1. HgBa2S5 in Pnma: DFT (r2SCAN) volume 28.1 Å³ per atom; vs experiment: volume = 27.67 Å³/atom (293 K, diffraction)
2. α-Ta5Si3 in I4/mcm: DFT (r2SCAN) volume 15.8 Å³ per atom; vs experiment: volume = 15.76 Å³/atom (diffraction)
3. FeCo2Si in Fm-3m: vdW-DF2 volume 11.8 Å³ per atom
4. NbCuCs2Se4 in Fddd: B3LYP volume 37.9 Å³ per atom; vs experiment: volume = 33.39 Å³/atom (293 K, diffraction)